## PbK4P2 in R-3m, rhombohedral
HSEsol results
computed band gap: 0.0 eV

## calcium oxide, P = 6 GPa
TPSS results
cell volume per atom: 13 Å³/atom
observed: CaO (Fm-3m) at ambient pressure: volume = 13.97 Å³/atom (293 K, diffraction)

## Zn2GeSiN4 in Pc, monoclinic
HSE06@PBE results
computed band gap: 4.2 eV

## MoKS2 in P-1, triclinic, uniaxial strain ∥ [100]: +1%
GGA-PBEsol results
m_e*: 0.57 m_0

## Ga2Al2SbPAs2 in Aem2
GGA-PBEsol results
ΔH_f: -0.3 eV/atom

## Mg3Zn2O5 in C2/m, +1.6% biaxial strain in the (001) plane, other dimensions held
PBE+D4 results
remark: doubtful
hole eff. mass (directional harmonic avg.): 0.982 m_0

## Ti2LuNaO6 in Amm2, orthorhombic, P = 7.5 GPa
HSE results
computed minimum direct energy gap: 4.474 eV

## PdLaSb2 in P4/nmm, tetragonal, at the lattice parameters of LaAgSb2
GGA-PBEsol results
mean NN distance: 2.941 Å
average distance from the Pd site to its 8 nearest neighbors: 2.890 Å

## K4PCl in R-3m, rhombohedral
r²SCAN results
lowest zone-center optical phonon frequency (negative if imaginary): 58.77 1/cm

## Ge3C2S2 in P3, trigonal, +3% isotropic strain within the (0001) plane
GGA-PBEsol results
computed band gap: 0.0 eV

## beta-brass (ZnCu), P = 7.5 GPa
revPBE+D3(BJ) results
density of states within about 0.2 eV of the Fermi energy: 0.243 states/eV per atom
Fermi velocity averaged over the Fermi surface: 13.58 10⁵ m/s
intraband plasma frequency ω_p (isotropic average): 9.774 eV
directionally averaged resistivity–mean free path product: 7.043 10⁻¹⁶ Ω m²

## α-vanadium pentoxide in Pmmn, orthorhombic, (100) in-plane biaxial strain of +3%, no out-of-plane cell relaxation
DFT-LDA results
remark: doubtful: it relaxed to a cell whose proportions differ from the given one's by over 8%
hole eff. mass (directional harmonic avg.): 2.038 m_0
strain energy E_s: 14.04 meV atom⁻¹
average in-plane stress (σ_xx + σ_yy)/2 (tensile > 0): 6.212 GPa

## Ni4SiGe3 in Pm, +2% uniaxial strain along [010]
GGA-PBEsol results
largest Si–ligand distance in the first coordination shell: 2.426 Å
strain averaged over the two transverse directions: -0.818 %

## Hf3SiO8 in Immm, -2.25% biaxial strain in the (100) plane
DFT-LDA results
m_e*: 0.91 m_0

## Na5LiS6 in Amm2, +2.4% biaxial strain in the (010) plane, other dimensions held
HSE06@PBE results
computed minimum direct energy gap: 2.693 eV

## ZrHfO4 in P-4m2, +2% biaxial strain in the (001) plane
GGA-PBE results
lowest zone-center optical phonon frequency (negative if imaginary): -51.94 1/cm

## SnNiAg2 in P4/nmm, tetragonal, +1% isotropic strain within the (110) plane
GGA-PBEsol results
computed band gap: 0.0 eV

## Na2MnCl4 in Pbam
LDA+U results
maximum local spin moment: 4.587 μB

## SnSi3O8 in Cmmm, orthorhombic, uniaxial strain ∥ [100]: -1.2%
HSE06@PBE results
computed minimum direct energy gap: 5.450 eV

## Ni2In3 in P-3m1
GGA-PBEsol results
density of states within about 0.2 eV of the Fermi energy: 0.333 states/eV per atom

## cubic Laves phase Zn2Mg, -3% isotropic strain within the (001) plane
r²SCAN results
crystal density: 5.548 g/cm3
mean NN distance: 2.643 Å
shortest Zn–neighbor distance in the first coordination shell: 2.494 Å
largest Zn–ligand distance in the first coordination shell: 2.567 Å
strain along the (001) plane normal: 2.632 %
observed: unstrained Zn2Mg (η', distorted Ni2In (B8_2) type, P21/m): density = 4.34 g/cm³ (density from lattice constants, precipitate in Al-Zn-Mg alloy, electron diffraction)

## Rb2ClBr in P4/mmm, +3% biaxial strain in the (001) plane
HSE06@PBE results
computed minimum direct energy gap: 5.180 eV

## Al5V2 in P4/mbm, tetragonal, +1% isotropic strain within the (001) plane
PET-MAD-S 1.6 (machine-learned potential) results
strain energy E_s: 2.718 meV atom⁻¹
average in-plane stress (σ_xx + σ_yy)/2 (tensile > 0): 2.770 GPa

## Cd2Sn2Se3Te in P4/mmm, tetragonal
GGA-PBEsol results
cell volume per atom: 25 Å³/atom